HSE06 predicts that hafnon (HfSiO$_4$) ((001)-plane biaxial strain: -3%) has a calculated band gap of 7.3 eV. In experiments on unstrained HfSiO4 (amorphous), the band gap is 6.0 eV. HSE06 predicts that Hf$_2$N$_2$Se (P6$_3$/mmc, no. 194) (keeping the Hf$_2$N$_2$S lattice) has a calculated band gap of 1.5 eV. PBEsol gives ordered Ti$_3$Mo$_{1.5}$W$_{0.5}$Al (I4mm, no. 107) a calculated band gap of 0.0 eV. GW (G0W0@HSE06) predicts that InSbSe3 (Cmc21) (+3% uniaxial strain along [100]) has a calculated band gap of 0.6 eV. Measurements on unstrained InSbSe3 (Pnma) find a band gap of 0.92 eV (optical measurement). HSE06 gives MgSnF6 (Fm-3m) a calculated band gap of 7.5 eV. HSE06 predicts that IrNiCu (P3m1, no. 156) has a calculated band gap of 0.0 eV. rMGGAC predicts that S (C222$_1$, no. 20) has a calculated band gap of 2.4 eV. When S (native sulfur, Fddd) is measured, the band gap is 2.6 eV (approximate). r2SCAN+D4 predicts that SrZnAl$_2$O$_5$ (C2, no. 5) has a calculated band gap of 3.4 eV.